Computed values

Mg2Zn2S3Te (Amm2)
functional: DD-r2SCANH
calculated minimum direct energy gap: 2.652 eV

Li5InO4 (P2/m)
functional: DD-r2SCANH
calculated minimum direct energy gap: 6.748 eV

NaScCdH6 (P-6)
functional: HSE06 hybrid DFT
calculated minimum direct energy gap: 4.116 eV

Cd$_{2}$Zn$_{3}$S$_{2}$Te$_{3}$ (No. 160)
functional: DD-RSH-CAM
calculated minimum direct energy gap: 1.207 eV

ZrSn$_{3}$SSe$_{7}$ (No. 156)
functional: DFT-LDA
calculated minimum direct energy gap: 0.702 eV

AlB$_{3}$N$_{4}$ (No. 115)
functional: HSE06 hybrid DFT
calculated minimum direct energy gap: 4.902 eV

InAl$_{3}$AsSb$_{3}$ (No. 8), +1% biaxial strain in the (001) plane
functional: DFT (PBEsol)
calculated minimum direct energy gap: 0.328 eV

Ca$_{2}$V$_{2}$O$_{7}$ (calcium pyrovanadate) (No. 2), +2% biaxial strain in the (001) plane
functional: HSE06 hybrid DFT
calculated minimum direct energy gap: 4.503 eV
experimental value: unstrained Ca2V2O7 (P-1): band gap = 2.67 eV (powder, UV-visible absorption edge)

NaSr$_{2}$InI$_{2}$Br$_{4}$ (No. 1)
functional: PBEsol+D3(BJ)
calculated minimum direct energy gap: 3.323 eV

ZrSn$_{2}$S$_{2}$Se$_{4}$ (No. 164)
functional: HISS
calculated minimum direct energy gap: 1.926 eV

CdAs$_{2}$ (cadmium diarsenide) (No. 98), -3% biaxial strain in the (001) plane
functional: PBE0
calculated minimum direct energy gap: 1.949 eV

K$_{3}$HCl$_{2}$ (No. 164)
functional: GAM
calculated minimum direct energy gap: 4.019 eV